Calculated properties

cubic La₂FeAlS₆ in Fm3̄m, cubic by DFT (PBEsol) (remark: doubtful) → maximum spin magnetic moment on a single atom 1.692 μB
tetragonal CaRuO₄ in I4₁/amd, tetragonal by OFR2 → maximum spin magnetic moment on a single atom 0.997 μB
monoclinic H₄CrO₂Cl₂ in C2/m, monoclinic, spins parallel by HSE06 hybrid DFT → maximum spin magnetic moment on a single atom 3.700 μB
tetragonal BaCeCo₂O₆ in P4/mmm, tetragonal by DFT (PBEsol) (remark: doubtful) → maximum spin magnetic moment on a single atom 1.279 μB
PbMoF6 in P312, +3% uniaxial strain along [0001] by DFT-LDA → maximum spin magnetic moment on a single atom 1.623 μB
tetragonal Ba₂FeTaO₆ in P4/mmm, tetragonal, -1.6% biaxial strain in the (001) plane by HSE06 hybrid DFT (remark: not the ground state) → maximum spin magnetic moment on a single atom 4.233 μB
rhombohedral Pb₂CoTeO₆ in R3̄, rhombohedral by r2SCAN meta-GGA → maximum spin magnetic moment on a single atom 2.695 μB; vs measured: Pb2CoTeO6 (monoclinic ordered double perovskite, P21/c): ordered moment = 2.43 μB (for Co, 5 K, neutron powder diffraction)
tetragonal K₂MnCl₄Br₂ in I4/mmm, tetragonal, +1.2% uniaxial strain along [001] by r2SCAN meta-GGA → maximum spin magnetic moment on a single atom 3.076 μB
KV2Br6 in P-31m, spins alternating (11-20) planes by r2SCAN meta-GGA → maximum spin magnetic moment on a single atom 2.305 μB, energy relative to the ferromagnetically initialized configuration -2.27 meV per V atom
hexagonal NiCN₂ in P6₃/mmc, hexagonal, on the lattice of PbCN2 by PBEsol+SOC → maximum spin magnetic moment on a single atom 1.416 μB, maximum absolute local orbital moment 0.243 μB
monoclinic Li₂USe₃ in C2/m, monoclinic by r2SCAN meta-GGA → maximum spin magnetic moment on a single atom 2.127 μB
monoclinic Sc₂VSi₂ in C2/m, monoclinic by DFT (PBE) → maximum spin magnetic moment on a single atom 0.000 μB